Compound & Space group & System & Method & Remark & Result & experiment \\
\hline
C15 ZrFe2 & Fd-3m & - & SevenNet-0 (machine-learned potential) & - & average volume per atom 15 A^3/atom & volume = 14.83 Å³/atom (diffraction) \\
GeSiC2 & P63mc & at the lattice parameters of TiSiC2 & GW (G₀W₀@PBEsol) & - & calculated bandgap energy 2.6 eV & - \\
L10 NiZn & P4/mmm & - & MACE-MPA-0 (machine-learned potential) & - & average volume per atom 12 A^3/atom & volume = 12.19 Å³/atom (diffraction) \\
wurtzite GaN & P63mc & -1% biaxial strain in the (0001) plane & PBE & - & hole effective mass mh* harmonically averaged over directions 0.415 m₀; E_strain 3.019 meV per atom; mean biaxial stress (tension positive) -4.168 GPa & unstrained GaN (hexagonal, P63mc): hole mass = 0.6 m_e (298 K) \\
SnSe2 & - & sheet, +6% biaxial strain in its plane & optB88-vdW & - & frequency of the lowest Γ-point optical mode (negative values denote imaginary frequencies) 102.1 1/cm & - \\
AuAlTe2 & I4/mcm & - & PET-MAD-S 1.6 (machine-learned potential) & - & average volume per atom 26 A^3/atom & - \\
fct FePt & - & - & BLYP & - & N(E) within ~0.2 eV of EF 0.623 states/eV per atom; avg. Fermi velocity vF 5.293 10⁵ m/s; spin polarization ratio near the Fermi energy -38.99 %; maximum local spin moment 2.894 μ_B & ordered moment = 2.8 μB (for Fe, by neutron diffraction, on a bulk sample) \\
ZnCd5Te6 & P31m & +2% equibiaxial strain in (0001) & r2SCAN & - & calculated lowest direct bandgap 1.161 eV & - \\
NbRu3O8 & Cmmm & -4.5% uniaxial strain along [100], other dimensions held & PBE & doubtful & E_strain 40.72 meV per atom & - \\
MgS & F-43m & - & PBEsol & - & mean clamped-ion dielectric constant 4.150; n∞ (orientational average) 2.037; optical birefringence (extraordinary minus ordinary) 0.000 & MgS (Fm-3m): refractive index = 2.271 (at 589 nm, 298 K); MgS (rock-salt, Fm-3m): electronic permittivity = 5.11 \\
hexagonal GaS & - & - & vdW-DF-C09 & - & average volume per atom 22 A^3/atom & volume = 21.57 Å³/atom (diffraction) \\
In2Ga2AlP5 & C222 & - & r2SCAN & - & hole effective mass mh* harmonically averaged over directions 0.248 m₀; energy relative to the Imm2 ordering 0.398 meV per atom & - \\